Calculated properties

Within r2SCAN+rVV10, Heusler AlCo$_2$Nb (Fm-3m) (+1.5% shear strain between [001] and [110]) is found to have a magnetic moment of 0.50 μB/atom. Experiment gives unstrained AlCo2Nb (Fm-3m) a saturation moment per atom of 0.3375 μB.